First-principles data

Calculations on H6 Pd1 Sr1 [R-3m] (-0.75% strain applied along the [0001] axis) with PBEsol yield a mean atomic volume of 9.8 Å³/atom.
Calculations on ordered BaGa0.5Al0.5 [R3m] (+4.5% (0001) biaxial strain, out-of-plane dimension fixed) with PET-OMat-S (machine-learned potential) yield a total energy per atom referenced to zero strain of 24.96 meV/atom and a mean in-plane stress (negative in compression) of 1.941 GPa.
With r2SCAN, we obtain for S5 Te1 Zn6 [Cm] (+2% strain applied along the [010] axis) a computed E_gap of 1.47 eV.
Calculations on TiCu2Si [F-43m] with SevenNet-0 (machine-learned potential) yield a single-crystal elastic constant C11 of 126.3 GPa, a single-crystal elastic constant C12 of 127.1 GPa and a single-crystal elastic constant C44 of -31.07 GPa.
Calculations on Cu1 O1 Sc1 Te1 [P4/nmm] with LAK yield a computed E_gap of 0.85 eV.
With HSE06, we obtain for S3 Sn2 Sr1 [I4/mmm] a R(589 nm) of 42.95 %, a refractive index at 589 nm of 4.611, an imaginary part of the refractive index at 589 nm of 0.918, a refractive index at 193 nm of 1.521 and an imaginary part of the refractive index at 193 nm of 1.605.
Calculations on Al1 As1 In3 N2 P1 [P1] with r2SCAN yield a computed E_gap of 0.49 eV.
Calculations on Sc5RuAl4 [P4/mmm] with PBEsol+DMFT yield a maximum long-time d-shell magnetic moment in the paramagnetic phase of 0.045 μB, a max. d-shell μ_inst of 1.451 μB and a mass enhancement m*/m of 1.006.
With PBEsol, we obtain for Cl6 K1 Mg1 P1 [P312] a formation enthalpy of -1.35 eV per atom.
With HSE06, we obtain for Cu1 Si1 V2 [P4/mmm] a single-crystal elastic constant C33 of 336.6 GPa, a single-crystal elastic constant C44 of 132.7 GPa and a ν (Hill average) of 0.365.
With PBEsol, we obtain for Al1 Ga2 Lu1 S6 [R3] a mean atomic volume of 19.1 Å³/atom.
With r2SCAN, we obtain for Ga1 In2 Pd3 Rh3 Zn3 [Cmm2] a computed E_gap of 0.00 eV.
Calculations on Ag1 F4 Sr1 [I4/mcm] with PBEsol yield an incompressibility of 65 GPa.
With HSE06, we obtain for Cd1 Cu2 Ge1 Te4 [I-42m] a computed E_gap of 0.68 eV.
Calculations on ordered HgS0.75Te0.25 [Amm2] with PBEsol yield a formation enthalpy of -0.16 eV per atom.
With r²SCAN+rVV10, we obtain for NiSi2 [Fm-3m] (+2% uniaxial strain along [110]) a computed E_gap of 0.00 eV.
Calculations on ordered In0.2Al0.8P0.2Sb0.8 [R3m] with MACE-MPA-0 (machine-learned potential) yield a single-crystal elastic constant C44 of 20.55 GPa, a ν (Hill average) of 0.308, a Vickers hardness H_V from an empirical formula of 3.471 GPa, a longitudinal sound velocity v_l (polycrystalline) of 4.413 km/s, a v_t (polycrystal) of 2.324 km/s and a θ_D^el of 252.1 K.
Calculations on Ir2 Mn1 [Cmmm] (+2.4% strain applied along the [010] axis) with r2SCAN yield an average Poisson strain of -0.676 %.
Calculations on TiSi4TaC6 [P3m1] (-1.2% biaxial strain in the (10-10) plane) with r²SCAN+SOC yield a total energy per atom referenced to zero strain of 4.862 meV/atom and a mean in-plane stress (negative in compression) of -5.815 GPa.
Calculations on Ni1 Pd1 Sn4 [P4/mmm] with r2SCAN yield a N(E) within ~0.2 eV of E_F of 0.409 states/eV per atom.
Calculations on F6 Ga1 Nb1 [P312] (biaxial ε_∥ = +0.8%, (0001) plane) with PBEsol (remark: doubtful) yield a lattice parameter a of 5.662 Å and a lattice parameter c of 5.410 Å.
With r²SCAN+D4, we obtain for skippenite (Bi2Se2Te) [R-3m] a computed lowest direct band-gap energy E_dir of 1.030 eV. Measurements on Bi2Se2Te (alloy, R-3m) find a band gap of 0.25 eV (ARPES at 10-80 K).
With HSE06, we obtain for Cr4 Ta1 Ti1 [F-43m] (+2% (110) biaxial strain, out-of-plane dimension fixed) a N(E) within ~0.2 eV of E_F of 0.409 states/eV per atom, a total energy per atom referenced to zero strain of 17.71 meV/atom and a mean in-plane stress (negative in compression) of 10.26 GPa.
Calculations on Ga1 Ti1 [P4/mmm] (lattice fixed to that of TiAl) with r2SCAN yield an average nearest-neighbor distance of 2.804 Å and a Ga-site bond length averaged over the 12 nearest neighbours of 2.891 Å.
With HSE06, we obtain for As1 Au1 Pb1 [P3m1] (lattice fixed to that of AuSbAs) a computed E_gap of 0.00 eV.
With B3PW91, we obtain for Al3NP2 [P3m1] a computed E_gap of 1.34 eV.
With r2SCAN, we obtain for Nb1 Ni1 Ru1 W1 [P-1] a N(E) within ~0.4 eV of E_F of 0.715 states/eV per atom and a maximum phonon frequency at Γ (simulation cell) of 255.9 cm⁻¹.
Calculations on O1 Sc3 W1 [Pm-3m] with SCAN+rVV10 yield a mean atomic volume of 16.3 Å³/atom.
Calculations on Au1 Rh1 Se2 [R-3m] with PBEsol yield an incompressibility of 98 GPa.
With LC-ωPBE, we obtain for PbS2 [Pa-3] a computed E_gap of 5.76 eV.
Calculations on Cd1 Zr5 [Cmmm] with PET-OMat-S (machine-learned potential) yield a mean atomic volume of 22.7 Å³/atom.
With r2SCAN, we obtain for FeCo3B2 [Fmm2] a lattice parameter a of 4.138 Å, a unit-cell edge length b of 7.200 Å, a lattice parameter c of 7.040 Å, a calculated density of 8.052 g/cm^3, an average nearest-neighbor distance of 2.115 Å and an average nearest-neighbor distance around Fe (CN = 15) of 2.468 Å.